Compound & Space group & System & Theory & Result & expt. \\
\hline
ScSb3Te6 & #166 & C_{Te} & the study of a defect (r2SCAN+rVV10, against HSE06's band edges) & E_form (mid-gap Fermi level, growth conditions favoring the defect) 3.83 eV & - \\
Ni3Sn4 & C2/m & - & PBEsol & atomic volume 17.5 Å^3/atom & volume = 17.86 Å³/atom (diffraction) \\
Ge3As2Te6 & #166 & (0001) surface plane & r2SCAN & γ_surf 0.05 J/m^2 & - \\
LiPt2 & Fd-3m & no spin & r2SCAN & calculated density 13.13 g/cm³; E_coh 4.78 eV atom⁻¹; DOS at EF 0.353 per eV per atom & - \\